Compound	Symmetry	Method	Remark	Result	expt.
ThAl3	P63/mmc	r2SCAN	-	minimum Al–Al interatomic distance 2.73 angstrom; nearest-neighbour Th–Al distance 3.18 angstrom	-
Cs2AmCl4	I4/mmm	r2SCAN+rVV10	-	average volume per atom 37.9 Å³ per atom	-
MgTiCuIn	P4mm	r2SCAN	-	average volume per atom 17.6 Å³ per atom	-
BaLaBiO4	Imma	r2SCAN	-	calculated direct band gap with SOC 2.37 eV	-
CrSbS4	C2/m	r2SCAN+rVV10	-	⟨q_Bader⟩(Cr) 1.42 e; ⟨q_Bader⟩(Sb) 1.71 e; ⟨q_Bader⟩(S) -0.78 e	-
Ti2Rh9Sn	P4/mmm	r2SCAN	-	unscreened Drude plasma energy 4.52 eV; lowest of the three principal unscreened plasma energies 3.52 eV; energy of the lowest plasmon mode 21.67 eV; −ε_1/ε_2 at 633 nm 0.18; solar-weighted absorptance of an optically thick sample 32 %; T_lum (film thickness 10 nm) 11 %	-
Ba6AgGa2	Immm	r2SCAN	-	g(E_F) 0.81 per eV per atom	-
Si(CN2)2	Pn-3m	r2SCAN	-	mean Bader atomic volume of silicon 2.9 Å³; mean Bader atomic volume of carbon 6.3 Å³; mean Bader atomic volume of nitrogen 20.8 Å³	-
CaYPd2Ga2	P-3m1	r2SCAN	-	average volume per atom 20.8 Å³ per atom	-
RbF4	P1	r2SCAN+SOC	-	valence-band spin splitting 23 meV; energy separation of the spin-split conduction bands 1 meV	-
Rb3Tb2YO6	C2/m	r2SCAN shifted to the HSE06 gap	4f levels left out	lowest photon energy with direct absorption coefficient α_dir ≥ 1 μm⁻¹ 5.23 eV; calculated optical absorption onset relative to E_g 0.15 eV; lowest photon energy with direct absorption coefficient α_dir ≥ 10 μm⁻¹ 5.55 eV; direct optical absorption coefficient α at λ = 589 nm 0.00 per μm; ideal PCE at 0.5 μm absorber thickness (direct transitions only) 0.0 %	-
Sc6Rh2Au	Immm	r2SCAN	-	calculated band gap with SOC 0.00 eV	-
Hf3Zr3In2	Pmmm	r2SCAN	-	K_0 105 GPa	-
Ba2CuIO6	I4/mmm	r2SCAN	-	DOS(E_F) (with SOC) 0.12 per eV per atom	-
CsCu(SO4)2	C2/m	HSE06	-	calculated E_g 1.86 eV	-
Cs2Pm2ZrSe6	C2/m	r2SCAN+rVV10	-	formation energy -1.90 eV atom⁻¹	-
YTa2Co9	R-3m	r2SCAN	-	maximum ρλ over the transport axes 18.2 ×10⁻¹⁶ Ω m²; spin polarisation of the current 31 %	-
Au6In	P4/mmm	r2SCAN	-	average volume per atom 19.4 Å³ per atom	-
Ag2Zn8Ga	C2/m	r2SCAN	-	hyperbolic bandwidth 0.00 eV; avg. Im ε_inter for λ from 800 to 2500 nm 53	-
monoclinic KPb2Br5	-	r2SCAN+rVV10	-	⟨q_Bader⟩(K) 0.86 e; ⟨q_Bader⟩(Pb) 1.23 e; ⟨q_Bader⟩(Br) -0.66 e	-
MnSn5Se6	C2/m	r2SCAN+rVV10	-	magnetic transition temperature from mean-field theory (MFT) 21 K; Weiss constant θ -36 K; total magnon bandwidth W_mag 2.9 meV	-
Ca3Ni3Zn	Cmcm	r2SCAN	-	mean Bader atomic volume of calcium 15.0 Å³; mean Bader atomic volume of nickel 23.8 Å³; mean Bader atomic volume of zinc 21.5 Å³	-
Sc2Ni4AlGe3	P-4m2	r2SCAN	-	net magnetization 0.00 Bohr magnetons per atom	-
Au5Sn4Sb	R-3m	r2SCAN	-	interband contribution to ε_2 at 0.5 eV 129; interband contribution to ε_2 at 0.75 eV 50; interband contribution to ε_2 at 1 eV 27; interband contribution to ε_2 at 1.25 eV 24; interband contribution to ε_2 at 1.5 eV 19; interband contribution to ε_2 at 2 eV 18	-
Sr2NiAuIn4	Amm2	r2SCAN	-	Re(ε) at 633 nm 0.71; imaginary part of the dielectric function at 633 nm 19	-
C4H2N3O4Rb	P21/c	r2SCAN+rVV10	-	average volume per atom 11.2 Å³ per atom	volume = 11.94 Å³/atom (298 K, diffraction)
RbAc2NpO6(O2)	P2/m	r2SCAN	-	E(VB) − E(VB−1) 0.55 eV	-
Hf3CoGe3	C2/m	r2SCAN	-	maximum ρλ over the transport axes 42.0 ×10⁻¹⁶ Ω m²	-
alpha-Hf(HPO4)2·H2O	-	r2SCAN+rVV10	-	cohesive energy per atom with spin-orbit coupling (SOC) 5.25 eV atom⁻¹	-
NaCuRhCl6	C2/c	r2SCAN+U	-	calculated smallest direct gap 0.74 eV	-
AgRhTeO6	P-31c	r2SCAN	-	B/G 3.88; P-wave velocity V_P 4.39 km/s; transverse speed of sound 1.92 km/s; mean sound velocity v_m 2.17 km/s; Debye temperature 280 K; minimum lattice thermal conductivity 0.86 W/m-K	-
SrNi3Au2	P6/mmm	r2SCAN	-	nearest-neighbour Ni–Au distance 2.60 angstrom; nearest-neighbour Sr–Au distance 3.06 angstrom	-